Simulation summary

DFT (LDA) predicts that TiV₃Co₂AlB₁₂ (space group Imm2, no. 44) (compare: mixture) has a volume in LDA of 7.64 Å³ per atom and a formation energy in LDA of -0.672 eV per atom. DFT (LDA) predicts that CeCoB4 (space group Pbam) (compare: structure) has a volume in LDA of 9.46 Å³ per atom, a formation energy in LDA of -0.555 eV per atom and a largest moment on an atom in LDA of 0.00 μB. DFT (LDA) gives HfIr12In3B2 (space group P-4m2) (compare: mixture) a volume in LDA of 14.13 Å³ per atom and a formation energy in LDA of -0.291 eV per atom. DFT (LDA) predicts that Ba₃FeTiN₄ (space group C2/c, no. 15) (compare: mixture) has a volume in LDA of 18.22 Å³ per atom, a formation energy in LDA of -1.140 eV per atom and a largest moment on an atom in LDA of 1.38 μB. DFT (LDA) predicts that TiCo₃ (space group I4/mmm, no. 139) (compare: mixture) has a volume in LDA of 10.70 Å³ per atom, a formation energy in LDA of -0.251 eV per atom and a largest moment on an atom in LDA of 0.00 μB. When TiCo3 (Pm-3m) is measured, the volume is 11.38 Å³/atom (diffraction). DFT (LDA) gives β-cristobalite-like carbon dioxide (compare: structure) a volume in LDA of 7.35 Å³ per atom and a formation energy in LDA of -1.285 eV per atom. When CO2 (Pa-3) is measured, the volume is 14.82 Å³/atom (150 K, diffraction). DFT (LDA) predicts that Ni₂Be₃B (space group P6₃/mmc, no. 194) (compare: mixture) has a volume in LDA of 7.48 Å³ per atom and a formation energy in LDA of -0.340 eV per atom. DFT (LDA) predicts that gamma-Si3N4 (space group Fd-3m) (compare: structure) has a volume in LDA of 8.12 Å³ per atom and a formation energy in LDA of -1.374 eV per atom. As measured, Si3N4 (Fd-3m) has a formation enthalpy of -776 kJ/mol (powder, oxide melt drop solution calorimetry). As measured, Si3N4 (P63/m) has a volume of 10.42 Å³/atom (diffraction).